SevenNet-l3i5 (machine-learned potential) run on orthorhombic Cd7S3Se2Te2 in Imm2, -0.5% biaxial strain in the (010) plane finished: elastic strain energy = 0.308 meV/atom, avg. in-plane stress (+ = tension) = -0.332 GPa
PET-OMat-S (machine-learned potential) run on hexagonal PdFe3 in P-6m2 finished: V/N = 12 Å³ per atom [measured: PdFe3 (Pm-3m): volume = 13.91 Å³/atom (diffraction)]
r2SCAN run on trigonal Zn2MgO3 in P3m1, +1.5% biaxial strain in the (0001) plane, other dimensions held finished: mean nearest-neighbor separation = 1.993 Å, shortest Mg–neighbor distance in the first coordination shell = 1.982 Å, maximum distance from Mg to its first-shell neighbors = 1.997 Å
PBE run on tetragonal TiZrO4 in I-4m2, -3% uniaxial strain along [001] finished: V/N = 13 Å³ per atom
LDA run on delta-VN finished: V/N = 8 Å³ per atom [measured: volume = 8.82 Å³/atom (293 K, diffraction)]
HSE06@PBE run on Zn2SeTe in P-4m2, +2% uniaxial strain along [110], other dimensions held finished: computed electronic band gap = 1.6 eV [measured: unstrained ZnSe0.5Te0.5 (alloy, F-43m): band gap = 2.12 eV]
PBEsol run on M'-TaYO4 in P2/c, +1% biaxial strain in the (100) plane finished: V/N = 12 Å³ per atom [measured: unstrained TaYO4 (P2/c): volume = 12.25 Å³/atom (diffraction)]
LAK run on tetragonal Fe2Li2PAs in P4mm, spins ferromagnetic finished: net spin moment = 0.8 μ_B/atom
MACE-MPA-0+D3(BJ) (machine-learned potential) run on rhombohedral In5P2As2Sb in R3m finished: elastic modulus C44 = 16.74 GPa
GW (G0W0@PBE) run on cubic perovskite PbCsBr3, +4.5% shear strain between [110] and [001] finished: computed electronic band gap = 2.5 eV
PBE run on hexagonal Li3P, -0.5% biaxial strain in the (11-20) plane finished: (11-20) out-of-plane strain = 0.139 %
PET-OMat-S (machine-learned potential) run on hexagonal MoHfN2 in P-6m2 (remark: without LO-TO splitting) finished: ω_max(Γ) = 578 cm^-1
PBE run on monoclinic ZnHgBa2O4 in P2, +1.5% biaxial strain in the (100) plane finished: V/N = 19 Å³ per atom
MACE-MPA-0 (machine-learned potential) run on Al2SeS, sheet, -0.75% biaxial strain in its plane finished: elastic strain energy = 1.130 meV/atom, average in-plane stress (tensile positive) = -0.852 N/m
LDA run on trigonal CdPb2I6 in P3m1 finished: formation enthalpy = -0.9 eV per atom
PET-OMAD-S (machine-learned potential) run on monoclinic Sn2Ni3PdSi2 in Pm finished: V/N = 15 Å³ per atom
LDA run on monoclinic Si2CO6 in C2, -0.5% biaxial strain in the (001) plane finished: V/N = 10 Å³ per atom
PBEsol run on cubic In3HfN4 in Pm-3m finished: lowest optical phonon frequency at Γ (imaginary shown as negative) = 103.0 cm^-1
r2SCAN run on monoclinic PdTeSe in C2/m finished: computed electronic band gap = 0.0 eV
PBE+D3(BJ) run on sperrylite (PtAs2) finished: unit cell dimension a = 5.992 Å, crystal density = 10.65 g/cm^3, mean nearest-neighbor separation = 2.452 Å, minimum distance from Pt to any other atom = 2.500 Å [measured: a = 6 Å (sperrylite, X-ray diffraction), density = 10.6 g/cm³ (sperrylite, printed as specific gravity)]
SCAN run on WZ GaAs finished: computed electronic band gap = 0.8 eV [measured: GaAs (cubic, F-43m): band gap = 1.4 eV (298 K)]
PBE run on cubic SrF2 in Fm-3m, +1% biaxial strain in the (110) plane, other dimensions held finished: lowest optical phonon frequency at Γ (imaginary shown as negative) = 180.8 cm^-1, ε∞ (isotropic average) = 2.201 [measured: unstrained SrF2 (fluorite, Fm-3m): electronic permittivity = 2.07 (80 K)]
PBE run on monoclinic TiHfSi2O8 in P2 finished: V/N = 11 Å³ per atom
r2SCAN run on orthorhombic Sn4ZnCdO10 in Amm2, on the lattice of MgZnSn4O10 (remark: doubtful) finished: directional harmonic mean hole mass ⟨1/mh*⟩⁻¹ = 1.227 mₑ
revPBE run on Ni in Fm-3m finished: mean density of states in a window of roughly ±0.2 eV centred on EF = 1.722 states/eV per atom, mean Fermi velocity ⟨vF⟩ = 2.723 10⁵ m/s, spin polarization P close to the Fermi level = -79.64 %, polycrystalline shear modulus in the Voigt-Reuss-Hill approximation = 88.67 GPa, Hill Young's modulus EH = 228.9 GPa, elastic modulus C11 = 256.0 GPa [measured: shear modulus = 76 GPa (electroformed), Young's modulus = 210 GPa (approximate), C11 = 246.5 GPa (cubic, single crystal, 298 K)]
EAM (force field) run on TiMoCoAl in Pmmm, -3% biaxial strain in the (010) plane (remark: doubtful: it relaxed to a cell whose proportions differ from the given one's by over 8%) finished: elastic strain energy = 20.45 meV/atom, avg. in-plane stress (+ = tension) = -7.456 GPa
PBE+U run on SrMn2Sb2O7 in R32 finished: V/N = 18 Å³ per atom
r2SCAN run on orthorhombic PbV2LaO6 in Cmmm finished: net spin moment = 0.0 μ_B/atom
PBE+D3 run on orthorhombic LiH2OCl in Cmcm (remark: doubtful) finished: directional harmonic mean hole mass ⟨1/mh*⟩⁻¹ = 1.678 mₑ
PBE run on monoclinic AlInSc4N6 in C2/m, +1% uniaxial strain along [001] (remark: doubtful) finished: low-frequency dielectric constant = 53
PBE run on WC-type TaC in P-6m2 (remark: without LO-TO splitting) finished: ω_max(Γ) = 502 cm^-1
PBE run on PtCo2Al6 in P4/mmm, at 2 GPa finished: unit cell dimension a = 4.171 Å, unit-cell edge length c = 8.106 Å, crystal density = 5.592 g/cm^3, mean nearest-neighbor separation = 2.464 Å, shortest Al–neighbor distance in the first coordination shell = 2.452 Å, maximum distance from Al to its first-shell neighbors = 2.949 Å